Simulation summary

According to DFT (r2SCAN), BaAl2SnO6 (No. 123) (12 GPa) (remark: doubtful: the gap is so narrow that the bands may be crossed or inverted) has a calculated lowest direct bandgap of 0.278 eV.

According to DFT (r2SCAN), TiCo (Pnma) has an a-axis length of 5.223 angstrom, a cell parameter along the b axis of 4.090 angstrom, a c-axis length of 4.863 angstrom, a ρ of 6.829 g/cc and a mean nearest-neighbour distance of 2.372 angstrom.

At the MACE-MPA-0 (machine-learned potential) level, Ba2YInAg2S2Se4 (No. 12) (under uniaxial strain of -0.75% in the [100] direction) shows a cell volume per atom of 26 Å³ per atom.

According to DFT (PBEsol), cubic Mg2Ge has a longitudinal wave velocity of the polycrystalline aggregate of 5.948 km s⁻¹, a speed of sound (shear waves, polycrystal) of 3.722 km s⁻¹ and a Debye temperature from elastic constants of 439.4 K. In the lab, Mg2Ge (Fm-3m) shows a Debye temperature of 488 K (calorimetric, specific heat).

At the HSE03 level, Ag3CoCu6Al2 (Cm) (on the lattice of Ru3CoCu6Al2) shows a density of electronic states g(E) within roughly 0.4 eV on either side of the Fermi level of 0.257 states/eV per atom, a spin polarisation in the vicinity of the Fermi level of -5.50 % and a largest local spin magnetic moment μ_spin of 1.988 μ_B.

At the PET-OMat-S (machine-learned potential) level, Sr2TiRuO6 (No. 123) (ordered, space group P4/mmm, 67% unlike pairs) shows a cell volume per atom of 12 Å³ per atom.

At the DFT (LDA) level, Ag2CuSn (No. 225) shows a lowest zone-center optical phonon frequency (negative if imaginary) of 101.8 cm-1.

At the DFT (PBEsol) level, Zr4GeC2Se (No. 187) shows a formation energy from the elements of -1.1 eV/atom.

According to DFT (LDA), CaH2 (No. 225) (+1% equibiaxial strain in (001)) has a cell volume per atom of 13 Å³ per atom. Experimentally, unstrained CaH2 (Pnma) has a volume of 11.98 Å³/atom (diffraction).

At the MGGAC level, Y2Co5P2 (No. 123) (-3% equibiaxial strain in (001)) shows a calculated band gap of 0.0 eV.

According to DFT (PBEsol), CsRbCd2SbP (No. 164) (in the unit cell of CsRbZn2SbP) has a C33 of 46.32 GPa, a C44 of 13.57 GPa, a ν (Hill average) of 0.339, a longitudinal wave velocity of the polycrystalline aggregate of 3.317 km s⁻¹, a speed of sound (shear waves, polycrystal) of 1.638 km s⁻¹ and a Debye temperature from elastic constants of 175.1 K.

According to DFT (PBEsol), Ce2AsCl2I (No. 99) (under uniaxial strain of +1% in the [001] direction) has a ⟨ε_⊥⟩ of -0.278 %.

At the DFT (PBEsol) level, Co3PO8 (No. 166) (20 GPa) shows a cell volume per atom of 9 Å³ per atom.

According to DFT (r2SCAN), Y5CoHg4 (No. 123) (0.5 GPa) has a ΔV/V_0 of -0.670 %.

According to DFT (r2SCAN), Cu2NiSn (No. 160) (5 GPa) has an a-axis length of 4.197 angstrom, a c-axis length of 20.59 angstrom, a ρ of 9.659 g/cc, a mean nearest-neighbour distance of 2.536 angstrom, a d_min(Sn–first shell) of 2.525 angstrom and a longest Sn bond length in the first coordination shell of 3.031 angstrom.

According to hybrid DFT (HSE06), Zr4HfMoN6 (No. 12) has a density of electronic states g(E) within roughly 0.4 eV on either side of the Fermi level of 0.225 states/eV per atom.